Relaxed structures from a DFT study of interstitial Fe in MoTe2 (P63/mmc)

They can include metastable forms and reference structures, such as a clean host or a free molecule. Learned potentials proposed many of the starting structures, and made any amorphous part.

A periodic cell (FeMo38Te76, atomic moments summing to 1.9 μB), relaxed in r2SCAN+rVV10 with forces of up to 0.12 eV/Å left:
115
Lattice="-12.3977 -9.2029 0 -14.1688 6.1353 0 -7.0844 0 -14.1809" pbc="T T T"
Te -19.479 -4.96 -12.535
Te -10.747 -2.119 -12.532
Te -17.574 4.025 -12.534
Te -17.686 -8.161 -12.382
Te -26.51 -5.122 -12.414
Te -22.994 -5.092 -12.433
Te -15.955 -5.1 -12.435
Te -28.326 -2.069 -12.429
Te -14.186 -2.054 -12.429
Te -24.789 -2.041 -12.443
Te -21.261 -1.997 -12.417
Te -17.705 -2.014 -12.43
Te -26.593 0.994 -12.415
Te -23.046 1.036 -12.432
Te -19.458 1.045 -12.433
Te -15.909 1.013 -12.431
Te -12.386 1.002 -12.434
Te -8.865 1.038 -12.382
Te -21.249 4.078 -12.384
Fe -7.077 0.001 -10.698
Mo -15.891 -7.129 -10.633
Mo -19.476 -6.812 -10.635
Mo -28.318 -4.139 -10.632
Mo -24.745 -4.066 -10.631
Mo -21.209 -4.054 -10.633
Mo -17.743 -4.06 -10.633
Mo -14.197 -4.091 -10.63
Mo -9.144 -1.186 -10.636
Mo -26.56 -1.061 -10.63
Mo -12.394 -1.067 -10.632
Mo -23.052 -0.997 -10.631
Mo -19.465 -0.987 -10.633
Mo -15.933 -1.017 -10.632
Mo -21.25 2.004 -10.635
Mo -14.138 2.021 -10.632
Mo -24.835 2.062 -10.631
Mo -17.659 2.069 -10.633
Mo -10.659 2.076 -10.634
Mo -19.177 4.951 -10.636
Te -17.698 -8.169 -8.905
Te -8.853 1.031 -8.907
Te -21.248 4.091 -8.907
Te -22.991 -5.096 -8.831
Te -15.957 -5.102 -8.828
Te -12.423 -5.142 -8.846
Te -28.331 -2.069 -8.833
Te -14.185 -2.054 -8.833
Te -24.786 -2.042 -8.818
Te -21.258 -1.999 -8.847
Te -17.706 -2.015 -8.836
Te -23.04 1.04 -8.832
Te -19.46 1.046 -8.834
Te -15.91 1.014 -8.833
Te -12.382 1.003 -8.829
Te -14.113 4.081 -8.849
Te -19.478 -4.965 -8.731
Te -10.742 -2.115 -8.732
Te -17.579 4.025 -8.733
Te -19.48 -7.156 -5.349
Te -15.937 -7.158 -5.344
Te -12.399 -7.16 -5.336
Te -24.795 -4.091 -5.336
Te -21.258 -4.085 -5.337
Te -17.706 -4.085 -5.338
Te -14.169 -4.089 -5.339
Te -10.63 -4.096 -5.338
Te -23.027 -1.023 -5.339
Te -19.483 -1.022 -5.342
Te -15.94 -1.021 -5.339
Te -12.403 -1.021 -5.339
Te -8.856 -1.023 -5.35
Te -5.311 -1.023 -5.346
Te -21.255 2.044 -5.347
Te -17.709 2.041 -5.336
Te -14.168 2.048 -5.339
Te -10.626 2.046 -5.346
Te -15.934 5.113 -5.333
Mo -10.628 -2.044 -3.551
Mo -7.086 -2.047 -3.552
Mo -8.853 1.023 -3.552
Mo -14.171 -8.179 -3.539
Mo -23.024 -5.114 -3.541
Mo -19.48 -5.112 -3.55
Mo -15.94 -5.114 -3.544
Mo -12.4 -5.114 -3.539
Mo -8.855 -5.114 -3.545
Mo -24.796 -2.045 -3.539
Mo -21.254 -2.041 -3.542
Mo -17.713 -2.042 -3.541
Mo -14.172 -2.044 -3.543
Mo -19.486 1.022 -3.546
Mo -15.936 1.022 -3.541
Mo -12.398 1.024 -3.545
Mo -5.313 1.025 -3.549
Mo -17.712 4.09 -3.544
Mo -14.167 4.089 -3.537
Te -21.246 -4.088 -1.751
Te -10.622 -4.086 -1.752
Te -8.855 -1.023 -1.755
Te -5.318 -1.021 -1.755
Te -17.712 2.042 -1.751
Te -10.622 2.039 -1.752
Te -7.083 2.045 -1.752
Te -15.943 -7.157 -1.745
Te -12.397 -7.158 -1.741
Te -24.792 -4.091 -1.74
Te -17.711 -4.091 -1.748
Te -14.172 -4.088 -1.748
Te -7.084 -4.089 -1.749
Te -23.026 -1.021 -1.743
Te -19.483 -1.019 -1.745
Te -15.94 -1.021 -1.743
Te -12.396 -1.022 -1.749
Te -14.166 2.045 -1.741
Te -15.941 5.112 -1.742

A periodic cell (FeMo38Te76, charge -1, atomic moments summing to 2.8 μB), relaxed in r2SCAN+rVV10:
115
Lattice="-12.3977 -9.2029 0 -14.1688 6.1353 0 -7.0844 0 -14.1809" pbc="T T T"
Te -19.478 -4.954 -12.548
Te -10.748 -2.118 -12.541
Te -17.565 4.024 -12.545
Te -17.691 -8.171 -12.362
Te -26.505 -5.12 -12.411
Te -22.98 -5.085 -12.43
Te -15.959 -5.1 -12.439
Te -28.327 -2.069 -12.432
Te -14.182 -2.055 -12.429
Te -24.784 -2.036 -12.445
Te -21.256 -1.982 -12.419
Te -17.702 -2.012 -12.425
Te -26.6 0.992 -12.415
Te -23.046 1.049 -12.426
Te -15.897 1.012 -12.437
Te -12.376 1.002 -12.433
Te -8.857 1.025 -12.365
Te -19.445 1.056 -12.429
Te -21.245 4.085 -12.367
Fe -7.066 0.013 -10.662
Mo -15.883 -7.122 -10.634
Mo -19.486 -6.778 -10.634
Mo -28.323 -4.135 -10.633
Mo -24.739 -4.058 -10.633
Mo -17.748 -4.068 -10.634
Mo -14.204 -4.095 -10.632
Mo -21.187 -4.037 -10.634
Mo -9.153 -1.21 -10.633
Mo -26.56 -1.064 -10.632
Mo -12.387 -1.072 -10.632
Mo -23.052 -0.99 -10.632
Mo -19.465 -0.979 -10.634
Mo -15.924 -1.012 -10.633
Mo -21.244 2.013 -10.633
Mo -14.134 2.016 -10.634
Mo -24.855 2.075 -10.632
Mo -17.627 2.082 -10.634
Mo -10.653 2.078 -10.635
Mo -19.159 4.92 -10.633
Te -17.697 -8.174 -8.915
Te -8.852 1.024 -8.912
Te -21.244 4.09 -8.905
Te -14.107 4.083 -8.856
Te -22.979 -5.088 -8.837
Te -15.961 -5.102 -8.826
Te -12.431 -5.145 -8.849
Te -28.33 -2.069 -8.833
Te -14.182 -2.055 -8.835
Te -24.782 -2.037 -8.819
Te -21.254 -1.983 -8.847
Te -17.702 -2.012 -8.843
Te -15.896 1.013 -8.829
Te -12.374 1.003 -8.834
Te -23.043 1.051 -8.838
Te -19.444 1.056 -8.838
Te -19.477 -4.956 -8.719
Te -10.746 -2.116 -8.723
Te -17.565 4.023 -8.722
Te -8.857 -1.023 -5.351
Te -21.255 2.042 -5.352
Te -19.48 -7.156 -5.35
Te -15.937 -7.158 -5.344
Te -12.4 -7.16 -5.336
Te -24.794 -4.091 -5.336
Te -21.258 -4.085 -5.338
Te -17.705 -4.084 -5.338
Te -14.169 -4.089 -5.338
Te -10.632 -4.098 -5.339
Te -23.027 -1.024 -5.341
Te -19.483 -1.022 -5.344
Te -15.94 -1.02 -5.338
Te -12.405 -1.019 -5.34
Te -5.311 -1.023 -5.347
Te -17.708 2.04 -5.337
Te -14.167 2.049 -5.34
Te -10.627 2.047 -5.346
Te -15.933 5.114 -5.333
Mo -10.629 -2.044 -3.551
Mo -7.087 -2.049 -3.553
Mo -8.852 1.022 -3.551
Mo -14.171 -8.178 -3.538
Mo -23.023 -5.114 -3.54
Mo -19.479 -5.112 -3.549
Mo -15.939 -5.115 -3.543
Mo -12.4 -5.115 -3.538
Mo -8.853 -5.115 -3.546
Mo -24.795 -2.045 -3.538
Mo -21.254 -2.04 -3.542
Mo -17.712 -2.04 -3.54
Mo -14.171 -2.043 -3.54
Mo -19.486 1.021 -3.547
Mo -15.934 1.023 -3.54
Mo -12.399 1.025 -3.543
Mo -5.311 1.025 -3.549
Mo -17.711 4.089 -3.544
Mo -14.165 4.088 -3.536
Te -10.622 -4.086 -1.751
Te -8.855 -1.024 -1.755
Te -5.321 -1.021 -1.756
Te -17.714 2.041 -1.751
Te -10.622 2.038 -1.751
Te -7.082 2.045 -1.751
Te -15.943 -7.157 -1.742
Te -12.398 -7.158 -1.739
Te -24.792 -4.091 -1.738
Te -21.246 -4.088 -1.749
Te -17.711 -4.091 -1.746
Te -14.173 -4.087 -1.745
Te -7.085 -4.09 -1.749
Te -23.026 -1.021 -1.741
Te -19.485 -1.019 -1.743
Te -15.94 -1.019 -1.74
Te -12.396 -1.021 -1.745
Te -14.166 2.045 -1.736
Te -15.943 5.111 -1.742

A periodic cell (FeMo38Te76, charge +1, atomic moments summing to 2.8 μB), relaxed in r2SCAN+rVV10:
115
Lattice="-12.3977 -9.2029 0 -14.1688 6.1353 0 -7.0844 0 -14.1809" pbc="T T T"
Te -19.48 -4.973 -12.545
Te -10.741 -2.112 -12.546
Te -24.792 -2.043 -12.454
Te -17.585 4.027 -12.544
Te -17.69 -8.166 -12.389
Te -26.524 -5.116 -12.426
Te -23.004 -5.096 -12.444
Te -15.947 -5.101 -12.443
Te -28.328 -2.064 -12.44
Te -21.263 -2.01 -12.427
Te -17.703 -2.024 -12.438
Te -14.182 -2.049 -12.437
Te -26.585 0.998 -12.424
Te -23.043 1.031 -12.441
Te -19.465 1.032 -12.444
Te -15.921 1.015 -12.44
Te -12.394 1.008 -12.442
Te -8.867 1.034 -12.388
Te -21.249 4.076 -12.389
Mo -15.895 -7.131 -10.64
Mo -19.476 -6.818 -10.641
Mo -28.329 -4.125 -10.64
Mo -24.755 -4.07 -10.64
Mo -21.22 -4.071 -10.641
Mo -17.736 -4.076 -10.64
Mo -14.189 -4.089 -10.639
Mo -9.146 -1.19 -10.641
Mo -26.56 -1.058 -10.639
Mo -12.387 -1.054 -10.64
Mo -23.054 -1.003 -10.64
Mo -19.467 -0.999 -10.641
Mo -15.935 -1.018 -10.64
Fe -7.079 -0.001 -10.644
Mo -21.25 2 -10.641
Mo -14.15 2.03 -10.64
Mo -24.821 2.067 -10.64
Mo -17.682 2.067 -10.641
Mo -10.662 2.075 -10.641
Mo -19.181 4.951 -10.641
Te -17.691 -8.168 -8.892
Te -12.415 -5.138 -8.853
Te -21.262 -2.011 -8.855
Te -8.866 1.034 -8.895
Te -21.249 4.077 -8.895
Te -14.127 4.086 -8.854
Te -23.004 -5.096 -8.837
Te -15.949 -5.101 -8.835
Te -28.329 -2.064 -8.839
Te -24.79 -2.044 -8.826
Te -17.704 -2.023 -8.844
Te -14.182 -2.049 -8.841
Te -23.041 1.031 -8.839
Te -19.464 1.031 -8.838
Te -15.921 1.015 -8.842
Te -12.393 1.008 -8.838
Te -19.48 -4.973 -8.737
Te -10.739 -2.111 -8.735
Te -17.585 4.025 -8.738
Te -19.48 -7.156 -5.349
Te -15.937 -7.157 -5.346
Te -12.399 -7.158 -5.34
Te -24.795 -4.091 -5.339
Te -21.257 -4.085 -5.34
Te -17.706 -4.085 -5.34
Te -14.169 -4.089 -5.342
Te -10.629 -4.095 -5.34
Te -23.026 -1.023 -5.342
Te -19.483 -1.022 -5.344
Te -15.94 -1.021 -5.342
Te -12.402 -1.021 -5.341
Te -8.856 -1.023 -5.35
Te -5.311 -1.023 -5.347
Te -21.255 2.044 -5.349
Te -17.709 2.041 -5.339
Te -14.168 2.048 -5.342
Te -10.626 2.046 -5.347
Te -15.935 5.114 -5.336
Mo -19.481 -5.112 -3.552
Mo -10.628 -2.044 -3.552
Mo -7.086 -2.047 -3.553
Mo -8.854 1.023 -3.553
Mo -5.312 1.025 -3.551
Mo -14.17 -8.179 -3.543
Mo -23.024 -5.114 -3.545
Mo -15.939 -5.114 -3.547
Mo -12.4 -5.113 -3.543
Mo -8.854 -5.114 -3.547
Mo -24.796 -2.045 -3.544
Mo -21.255 -2.041 -3.545
Mo -17.712 -2.042 -3.545
Mo -14.172 -2.044 -3.546
Mo -19.485 1.022 -3.549
Mo -15.937 1.022 -3.545
Mo -12.399 1.024 -3.547
Mo -17.711 4.09 -3.547
Mo -14.167 4.089 -3.541
Te -21.247 -4.088 -1.755
Te -17.71 -4.091 -1.751
Te -14.171 -4.087 -1.751
Te -10.622 -4.087 -1.754
Te -7.083 -4.089 -1.752
Te -12.396 -1.022 -1.751
Te -8.854 -1.022 -1.757
Te -5.317 -1.02 -1.758
Te -17.712 2.041 -1.755
Te -10.623 2.039 -1.755
Te -7.083 2.046 -1.755
Te -15.941 -7.157 -1.748
Te -12.397 -7.158 -1.746
Te -24.793 -4.091 -1.746
Te -23.026 -1.022 -1.746
Te -19.483 -1.02 -1.749
Te -15.94 -1.021 -1.747
Te -14.167 2.045 -1.745
Te -15.94 5.113 -1.747

A periodic cell (FeMo18Te36, charge -1, atomic moments summing to 2.9 μB), relaxed in r2SCAN+rVV10 with forces of up to 0.21 eV/Å left:
55
Lattice="10.6266 0 0 5.3133 9.2029 0 0 0 14.1809" pbc="T T T"
Te 3.54 4.146 1.633
Te 5.296 7.041 1.58
Te 5.36 1.125 1.7
Te 10.642 3.925 1.71
Te 7.085 4.148 1.659
Te 8.92 6.989 1.753
Te 12.361 7.032 1.801
Te 1.893 0.877 1.853
Te 8.794 0.908 1.854
Mo 10.655 1.951 3.543
Mo 3.66 2.343 3.545
Mo 7.046 2.297 3.544
Mo 8.889 4.911 3.544
Mo 12.382 4.894 3.539
Mo 5.303 5.104 3.542
Mo 6.906 7.808 3.541
Mo 14.35 7.903 3.54
Mo 9.244 8.957 3.538
Fe 12.01 8.974 3.528
Te 1.893 0.876 5.231
Te 8.795 0.906 5.23
Te 8.921 6.99 5.334
Te 12.355 7.039 5.269
Te 5.358 1.127 5.382
Te 10.643 3.927 5.374
Te 7.086 4.147 5.427
Te 3.536 4.15 5.452
Te 5.297 7.04 5.502
Te 3.521 2.021 8.838
Te 7.075 2.024 8.835
Te 10.61 2.003 8.832
Te 8.848 5.088 8.838
Te 12.37 5.09 8.831
Te 7.071 8.152 8.835
Te 10.61 8.162 8.838
Te 14.143 8.153 8.829
Te 5.294 5.09 8.853
Mo 1.759 0.993 10.632
Mo 5.302 1.012 10.632
Mo 8.84 0.993 10.632
Mo 3.513 4.07 10.631
Mo 7.081 4.067 10.63
Mo 10.616 4.056 10.632
Mo 5.296 7.149 10.633
Mo 8.844 7.137 10.632
Mo 12.384 7.133 10.631
Te 3.521 2.022 12.425
Te 7.074 2.025 12.427
Te 10.61 2.004 12.433
Te 5.296 5.088 12.41
Te 8.847 5.087 12.423
Te 12.372 5.09 12.43
Te 7.073 8.152 12.43
Te 10.612 8.163 12.426
Te 14.143 8.152 12.435

A periodic cell (FeMo18Te36, charge +2, net moment 4 μB), relaxed in HSE06:
{"group": "P-1", "cell": {"a": 10.627, "b": 10.627, "c": 14.181, "alpha": 90.0, "beta": 90.0, "gamma": 120.0}, "sites": [["Fe", "1g", 0, 0.5, 0.5], ["Mo", "2i", 0.1105, 0.0552, 0.7512], ["Mo", "2i", 0.1114, 0.3879, 0.7526], ["Mo", "2i", 0.1122, 0.7239, 0.7531], ["Mo", "2i", 0.2229, 0.9466, 0.2494], ["Mo", "2i", 0.2232, 0.277, 0.2494], ["Mo", "2i", 0.2245, 0.6128, 0.2464], ["Mo", "2i", 0.4444, 0.3893, 0.7513], ["Mo", "2i", 0.4445, 0.0549, 0.7514], ["Mo", "2i", 0.4465, 0.7228, 0.7505], ["Te", "2i", 0.1114, 0.0557, 0.3743], ["Te", "2i", 0.1116, 0.3902, 0.3698], ["Te", "2i", 0.1121, 0.056, 0.1238], ["Te", "2i", 0.1123, 0.7241, 0.1231], ["Te", "2i", 0.1124, 0.3881, 0.1231], ["Te", "2i", 0.1125, 0.7218, 0.3705], ["Te", "2i", 0.2214, 0.6114, 0.6294], ["Te", "2i", 0.2215, 0.2777, 0.6265], ["Te", "2i", 0.2218, 0.9447, 0.6267], ["Te", "2i", 0.222, 0.2774, 0.8767], ["Te", "2i", 0.2224, 0.946, 0.877], ["Te", "2i", 0.2236, 0.6118, 0.8767], ["Te", "2i", 0.4444, 0.056, 0.1239], ["Te", "2i", 0.4445, 0.3883, 0.1238], ["Te", "2i", 0.4448, 0.3892, 0.3744], ["Te", "2i", 0.445, 0.0554, 0.3744], ["Te", "2i", 0.4454, 0.7225, 0.3732], ["Te", "2i", 0.447, 0.7231, 0.1228]]}

A periodic cell (FeMo18Te36, charge +1, net moment 3 μB), relaxed in HSE06:
55
Lattice="10.6266 0 0 5.3133 9.2029 0 0 0 14.1809" pbc="T T T"
Te 8.947 7.111 1.647
Te 12.321 7.113 1.638
Te 7.108 4.104 1.743
Te 10.632 4.196 1.651
Te 1.784 1.031 1.787
Te 5.317 1.02 1.763
Te 8.84 1.039 1.789
Te 3.539 4.097 1.759
Te 5.318 7.134 1.79
Mo 3.561 2.059 3.526
Mo 7.06 2.079 3.526
Mo 10.623 2.356 3.527
Mo 5.327 5.068 3.526
Mo 8.894 5.136 3.526
Mo 12.36 5.143 3.526
Mo 7.354 8.018 3.525
Mo 13.894 8.02 3.526
Mo 10.633 8.127 3.525
Fe 5.312 9.2 3.524
Te 1.784 1.03 5.264
Te 5.318 1.02 5.287
Te 8.84 1.038 5.262
Te 3.54 4.096 5.293
Te 7.109 4.104 5.309
Te 5.319 7.134 5.261
Te 10.632 4.196 5.402
Te 8.947 7.111 5.404
Te 12.321 7.113 5.413
Te 3.54 2.043 8.85
Te 7.083 2.044 8.852
Te 10.625 2.044 8.853
Te 5.312 5.111 8.85
Te 8.851 5.111 8.857
Te 12.4 5.111 8.856
Te 7.083 8.18 8.853
Te 10.626 8.184 8.857
Te 14.169 8.181 8.853
Mo 1.775 1.027 10.622
Mo 5.315 1.031 10.622
Mo 8.858 1.028 10.623
Mo 3.549 4.09 10.621
Mo 7.084 4.092 10.622
Mo 10.631 4.092 10.621
Mo 5.317 7.16 10.621
Mo 8.858 7.163 10.623
Mo 12.404 7.163 10.622
Te 3.54 2.044 12.394
Te 7.082 2.044 12.394
Te 10.626 2.045 12.392
Te 5.311 5.112 12.393
Te 8.852 5.11 12.386
Te 12.401 5.11 12.386
Te 7.082 8.18 12.391
Te 10.626 8.184 12.388
Te 14.17 8.18 12.391

A periodic cell (FeMo18Te36, net moment 2 μB), relaxed in HSE06:
55
Lattice="10.6266 0 0 5.3133 9.2029 0 0 0 14.1809" pbc="T T T"
Te 10.637 4.191 1.657
Te 8.953 7.116 1.654
Te 12.305 7.106 1.655
Te 1.793 1.034 1.805
Te 5.317 1.027 1.765
Te 8.829 1.037 1.802
Te 3.54 4.096 1.768
Te 7.125 4.114 1.772
Te 5.312 7.124 1.8
Mo 3.57 2.062 3.533
Mo 7.057 2.075 3.533
Mo 10.616 2.356 3.534
Mo 5.325 5.069 3.534
Mo 12.345 5.132 3.534
Mo 8.94 5.158 3.534
Mo 7.352 8.009 3.531
Mo 13.886 8.013 3.533
Mo 10.619 8.132 3.533
Fe 15.931 9.193 3.466
Te 1.78 1.026 5.243
Te 8.842 1.029 5.247
Te 5.314 7.14 5.246
Te 5.318 1.028 5.303
Te 3.542 4.095 5.302
Te 7.123 4.112 5.297
Te 10.637 4.189 5.413
Te 8.949 7.119 5.412
Te 12.307 7.108 5.414
Te 3.539 2.043 8.844
Te 7.084 2.044 8.846
Te 10.625 2.043 8.848
Te 5.312 5.111 8.845
Te 7.083 8.18 8.848
Te 14.169 8.181 8.848
Te 8.852 5.112 8.853
Te 12.401 5.112 8.851
Te 10.626 8.185 8.853
Mo 1.775 1.026 10.619
Mo 5.315 1.032 10.618
Mo 8.858 1.027 10.62
Mo 3.549 4.089 10.618
Mo 7.085 4.092 10.618
Mo 10.631 4.092 10.617
Mo 5.317 7.16 10.618
Mo 8.858 7.163 10.619
Mo 12.404 7.163 10.618
Te 3.539 2.044 12.392
Te 7.082 2.045 12.392
Te 10.626 2.045 12.389
Te 5.312 5.112 12.39
Te 8.852 5.11 12.384
Te 12.401 5.11 12.383
Te 7.082 8.18 12.389
Te 10.627 8.184 12.385
Te 14.17 8.18 12.389

A periodic cell (FeMo18Te36, charge -1, net moment 3 μB), relaxed in HSE06:
55
Lattice="10.6266 0 0 5.3133 9.2029 0 0 0 14.1809" pbc="T T T"
Te 10.645 4.18 1.625
Te 8.954 7.126 1.629
Te 12.288 7.098 1.657
Te 1.782 1.027 1.828
Te 5.317 1.029 1.767
Te 8.829 1.021 1.818
Te 3.532 4.099 1.769
Te 7.166 4.139 1.803
Te 5.302 7.13 1.814
Mo 3.574 2.067 3.533
Mo 7.056 2.065 3.533
Mo 10.587 2.387 3.533
Mo 5.308 5.068 3.533
Mo 12.311 5.119 3.532
Mo 9.035 5.207 3.532
Mo 7.367 7.968 3.53
Mo 13.863 7.995 3.532
Mo 10.596 8.125 3.532
Fe 5.316 9.197 3.498
Te 1.774 1.021 5.226
Te 8.835 1.016 5.239
Te 5.304 7.138 5.24
Te 5.317 1.029 5.298
Te 3.532 4.099 5.297
Te 7.165 4.138 5.263
Te 10.645 4.18 5.441
Te 8.951 7.128 5.433
Te 12.287 7.099 5.407
Te 3.539 2.043 8.842
Te 7.083 2.045 8.842
Te 10.624 2.043 8.845
Te 5.313 5.11 8.84
Te 12.402 5.112 8.849
Te 7.083 8.18 8.845
Te 14.168 8.181 8.847
Te 8.851 5.112 8.851
Te 10.626 8.186 8.85
Mo 1.774 1.026 10.618
Mo 5.316 1.033 10.618
Mo 8.856 1.029 10.619
Mo 3.55 4.09 10.617
Mo 7.082 4.091 10.617
Mo 10.632 4.091 10.616
Mo 5.317 7.157 10.617
Mo 8.858 7.165 10.619
Mo 12.402 7.163 10.617
Te 3.539 2.044 12.393
Te 7.082 2.046 12.395
Te 10.625 2.044 12.39
Te 5.312 5.111 12.393
Te 8.852 5.11 12.383
Te 12.402 5.11 12.384
Te 7.081 8.18 12.39
Te 10.627 8.185 12.386
Te 14.169 8.179 12.388

A periodic cell (FeMo18Te36, charge +4), relaxed in HSE06 with forces of up to 0.11 eV/Å left:
55
Lattice="10.6266 0 0 5.3133 9.2029 0 0 0 14.1809" pbc="T T T"
Fe 3.558 2.063 0.582
Te 10.615 4.102 1.846
Te 8.859 7.141 1.844
Te 12.4 7.16 1.849
Te 1.728 0.998 1.917
Te 5.376 0.972 1.901
Te 8.853 1.02 1.855
Te 7.097 4.099 1.857
Te 3.529 4.174 1.91
Te 5.308 7.159 1.853
Mo 3.548 2.045 3.607
Mo 7.1 2.054 3.635
Mo 10.598 2.061 3.632
Mo 5.328 5.123 3.637
Mo 8.859 5.112 3.633
Mo 12.362 5.127 3.644
Mo 7.085 8.143 3.632
Mo 10.62 8.142 3.64
Mo 14.162 8.175 3.644
Te 1.772 1.023 5.375
Te 5.321 1.019 5.382
Te 8.857 1.025 5.409
Te 3.543 4.098 5.384
Te 7.099 4.098 5.405
Te 10.615 4.093 5.413
Te 8.854 7.147 5.412
Te 5.315 7.16 5.411
Te 12.399 7.161 5.417
Te 3.538 2.042 8.821
Te 7.084 2.045 8.774
Te 10.617 2.044 8.775
Te 5.315 5.114 8.774
Te 8.852 5.111 8.811
Te 12.389 5.118 8.772
Te 7.076 8.171 8.774
Te 10.626 8.171 8.771
Te 14.167 8.181 8.805
Mo 1.734 1 10.536
Mo 5.356 0.997 10.536
Mo 8.857 1.049 10.54
Mo 3.545 4.141 10.536
Mo 7.068 4.08 10.541
Mo 10.654 4.082 10.539
Mo 5.334 7.149 10.54
Mo 8.86 7.186 10.539
Mo 12.385 7.152 10.536
Te 3.539 2.04 12.234
Te 7.089 2.038 12.331
Te 10.62 2.039 12.329
Te 5.315 5.116 12.332
Te 8.858 5.109 12.302
Te 12.398 5.123 12.332
Te 7.078 8.172 12.33
Te 10.636 8.169 12.332
Te 14.168 8.179 12.306

A periodic cell (FeMo18Te36, charge +4, net moment 4 μB), relaxed in HSE06 with forces of up to 0.10 eV/Å left:
55
Lattice="10.6266 0 0 5.3133 9.2029 0 0 0 14.1809" pbc="T T T"
Fe 3.54 2.055 0.5
Te 8.853 1.03 1.948
Te 7.1 4.101 1.927
Te 10.614 4.099 1.923
Te 8.856 7.146 1.925
Te 5.315 7.152 1.939
Te 12.396 7.155 1.928
Te 1.659 0.964 1.966
Te 5.416 0.974 1.963
Te 3.546 4.193 1.974
Mo 3.536 2.031 3.667
Mo 7.097 2.075 3.728
Mo 10.603 2.072 3.729
Mo 5.348 5.113 3.725
Mo 8.856 5.111 3.714
Mo 12.359 5.117 3.72
Mo 7.089 8.147 3.725
Mo 10.617 8.149 3.719
Mo 14.162 8.171 3.723
Te 5.304 1.03 5.448
Te 3.544 4.074 5.441
Te 1.784 1.03 5.453
Te 8.855 1.025 5.482
Te 7.103 4.104 5.495
Te 10.622 4.103 5.494
Te 5.316 7.157 5.484
Te 8.862 7.153 5.488
Te 12.398 7.158 5.484
Te 7.096 2.047 8.698
Te 10.609 2.043 8.699
Te 5.321 5.121 8.697
Te 12.382 5.122 8.695
Te 7.074 8.165 8.698
Te 10.628 8.162 8.696
Te 3.54 2.042 8.755
Te 8.854 5.113 8.76
Te 14.162 8.175 8.752
Mo 5.387 0.983 10.449
Mo 3.544 4.173 10.448
Mo 1.709 0.987 10.45
Mo 8.858 1.054 10.472
Mo 7.058 4.076 10.47
Mo 10.665 4.073 10.469
Mo 5.342 7.144 10.472
Mo 12.372 7.143 10.472
Mo 8.86 7.203 10.469
Te 3.546 2.045 12.073
Te 8.858 5.112 12.226
Te 14.167 8.176 12.234
Te 7.092 2.041 12.265
Te 10.622 2.038 12.264
Te 5.315 5.117 12.265
Te 12.396 5.119 12.27
Te 7.077 8.176 12.265
Te 10.634 8.172 12.27

A periodic cell (FeMo18Te36, charge -2), relaxed in HSE06:
55
Lattice="10.6266 0 0 5.3133 9.2029 0 0 0 14.1809" pbc="T T T"
Te 8.822 1.051 1.74
Te 10.637 4.181 1.712
Te 5.318 7.106 1.736
Te 8.938 7.126 1.712
Te 12.332 7.122 1.718
Te 1.794 1.043 1.755
Te 5.32 1.018 1.802
Te 3.534 4.101 1.81
Te 7.129 4.116 1.817
Fe 15.926 9.183 3.122
Mo 3.557 2.051 3.554
Mo 7.071 2.062 3.56
Mo 10.616 2.308 3.559
Mo 5.322 5.087 3.563
Mo 12.343 5.134 3.569
Mo 8.943 5.161 3.569
Mo 7.309 8.032 3.564
Mo 13.934 8.04 3.582
Mo 10.62 8.134 3.567
Te 1.734 1 5.222
Te 8.884 1.006 5.233
Te 5.314 7.184 5.235
Te 5.316 1.034 5.329
Te 3.546 4.088 5.325
Te 7.114 4.105 5.311
Te 10.636 4.16 5.432
Te 8.926 7.131 5.435
Te 12.325 7.12 5.443
Te 3.539 2.044 8.831
Te 7.085 2.044 8.831
Te 10.625 2.042 8.84
Te 5.312 5.113 8.834
Te 8.852 5.113 8.843
Te 12.399 5.113 8.84
Te 7.083 8.18 8.835
Te 10.627 8.185 8.847
Te 14.17 8.181 8.839
Mo 1.778 1.023 10.613
Mo 5.316 1.036 10.612
Mo 8.853 1.027 10.615
Mo 3.545 4.09 10.61
Mo 7.085 4.089 10.611
Mo 10.631 4.095 10.612
Mo 5.319 7.162 10.614
Mo 8.855 7.163 10.613
Mo 12.405 7.16 10.614
Te 3.542 2.046 12.389
Te 7.082 2.047 12.391
Te 10.626 2.044 12.385
Te 5.312 5.109 12.385
Te 8.852 5.111 12.383
Te 12.4 5.11 12.385
Te 7.084 8.181 12.39
Te 10.627 8.184 12.383
Te 14.17 8.181 12.388

A periodic cell (FeMo18Te36, charge -2, net moment 4 μB), relaxed in HSE06:
55
Lattice="10.6266 0 0 5.3133 9.2029 0 0 0 14.1809" pbc="T T T"
Te 10.646 4.173 1.612
Te 8.946 7.134 1.612
Te 12.286 7.096 1.651
Te 1.778 1.025 1.826
Te 5.318 1.028 1.751
Te 8.83 1.011 1.81
Te 3.535 4.098 1.759
Te 7.174 4.141 1.806
Te 5.299 7.136 1.805
Mo 3.582 2.067 3.523
Mo 7.055 2.054 3.523
Mo 10.578 2.394 3.526
Mo 5.305 5.08 3.524
Mo 12.311 5.108 3.524
Mo 9.054 5.223 3.523
Mo 7.367 7.959 3.523
Mo 13.862 7.992 3.526
Mo 10.585 8.126 3.523
Fe 5.318 9.201 3.54
Te 1.781 1.026 5.222
Te 8.827 1.014 5.241
Te 7.175 4.141 5.241
Te 5.301 7.132 5.243
Te 5.319 1.028 5.294
Te 3.534 4.098 5.289
Te 10.646 4.177 5.437
Te 8.945 7.135 5.434
Te 12.284 7.096 5.396
Te 3.573 2.054 8.815
Te 7.073 2.055 8.839
Te 5.313 5.057 8.784
Te 10.622 2.058 8.852
Te 8.839 5.114 8.866
Te 12.415 5.11 8.87
Te 7.041 8.2 8.908
Te 10.623 8.184 8.858
Te 14.184 8.186 8.88
Mo 5.318 1.037 10.624
Mo 1.836 1.133 10.624
Mo 8.824 1.082 10.624
Mo 3.592 4.073 10.623
Mo 7.049 4.091 10.623
Mo 10.629 4.1 10.622
Mo 5.29 6.991 10.621
Mo 8.865 7.158 10.625
Mo 12.393 7.163 10.623
Te 7.039 8.2 12.34
Te 3.574 2.054 12.432
Te 7.072 2.056 12.409
Te 10.623 2.059 12.394
Te 8.84 5.112 12.38
Te 12.415 5.109 12.374
Te 10.625 8.183 12.39
Te 14.185 8.184 12.366
Te 5.313 5.059 12.46
